* BiCd2VO6 (Cmc21), neutral O vacancy: DFT-r2SCAN change in total supercell magnetisation on introducing a vacancy 0.00 Bohr magnetons
* CaNb2O4 (Pbcm): DFT-HSE06 mean atomic volume 12 Å^3/atom; vs experiment: volume = 12.55 Å³/atom (diffraction)
* WYN2 (Pnma): r2SCAN+rVV10 ΔE_f -1.3 eV per atom
* Ga2Co5Mn (R-3m): DFT-r2SCAN magnetization M 1.3 μB/atom
* MgHg2 (I4/mmm): DFT-r2SCAN ΔE_f -0.1 eV per atom; vs experiment: formation enthalpy = -60.5 kJ/mol (298 K, Knudsen effusion mass spectrometry)
* Sc2InS (P63/mmc): r2SCAN+rVV10 mean atomic volume 21 Å^3/atom
* chalcopyrite InCuSe2 (I-42d): DFT-HSE06 magnetization M 0.0 μB/atom
* InGe26Te27 (Fm-3m), spin-restricted: HSEsol mean atomic volume 26 Å^3/atom
* ZnSr4O5 (I4), (130) slab: DFT-r2SCAN surface energy σ 0.5 J/m²
* Ba3SnO4 (P21/c), (101) surface, slab: large: the study of adsorption in HSE06+D4 (starting from r2SCAN's structures) HSE06-D4 E_ad of H 0.14 eV
* Ti2Hf3Ge3 (P63/mcm): DFT-r2SCAN elongation ratio of the Wulff shape 1, flatness of the equilibrium crystal shape 1, relative area of the most exposed facet family in the Wulff construction 42 %, mean specific surface energy of the Wulff polyhedron 2.037 J/m², formation energy at a particle size of 5 nm -0.529 eV per atom, degree of sphericity of the equilibrium crystal habit 0.95
* BiLa3Te2 (Cmmm): r2SCAN+rVV10 magnetization M 0.0 μB/atom
* Zr11CeO24 (Cm), (001) slab, on: cation: DFT-r2SCAN E_ads(NH3) on a metal or metalloid ion -1.23 eV
* GaAg2Te3 (Cc), (010) slab: DFT-r2SCAN (remark: perhaps lowered by a distortion) surface energy σ 0.3 J/m²
* Zr3OsO (Cmcm): DFT-r2SCAN shear modulus G 81 GPa, tensile modulus 211 GPa
* Al2ScB6 (Pbam): DFT-r2SCAN mean specific surface energy of the Wulff polyhedron 1.872 J/m², relative area of the most exposed facet family in the Wulff construction 41 %, flatness of the equilibrium crystal shape 1.2, elongation ratio of the Wulff shape 1.14, degree of sphericity of the equilibrium crystal habit 0.91, formation energy at a particle size of 5 nm -0.221 eV per atom
* Bi3ScO6 (R-3), (11-20) surface: DFT-r2SCAN surface energy σ 0.3 J/m²
* SrHf7O15 (P-1): DFT-r2SCAN ε_elec from r2SCAN 4.43
* CdCuAgSiS4 (I-4): an optimally tuned hybrid (PBE-based, with a spin-orbit correction) calculated band gap indirectness (E_dir − E_g) from the optimally tuned hybrid 0.00 eV
* In32BP31 (P-43m): r2SCANh D_calc 4.76 g/cm^3, energy relative to competing phases 57 meV per atom
* thulium aluminum garnet (Al5Tm3O12): DFT-HSE06 (remark: 4f levels left out) calculated band gap E_g 6.6 eV
* Na2Y2P2O12S (Cc): DFT-r2SCAN ε_elec from r2SCAN 2.50
* GdB (R-3m), (01-18) surface: r2SCAN+rVV10 surface energy σ 1.3 J/m²
* CoTi7C16O48 (P-1): HSEsol mean atomic volume 12 Å^3/atom